How well do first-principles methods describe zircon-type LuCrO4?

Lattice constant a. Calculations give 7.002 Å with r2SCAN. Measurements give 7.027 Å (diffraction) and 7.019 Å (diffraction).

Volume. Calculations give 12.6 Å³/atom with r2SCAN, 12.55 Å³/atom with r²SCANh, 12.96 Å³/atom with PBE, 12.94 Å³/atom with SevenNet-l3i5 (machine-learned potential), 13.05 Å³/atom with MACE-MPA-0 (machine-learned potential), 12.61 Å³/atom with r²SCAN+U, 12.67 Å³/atom with HSE06 and 12.47 Å³/atom with PBEsol. Measurements give 12.76 Å³/atom (diffraction) and 12.71 Å³/atom (diffraction).

Lattice constant c. Calculations give 6.17 Å with r2SCAN. Measurements give 6.2 Å (diffraction) and 6.19 Å (X-ray diffraction).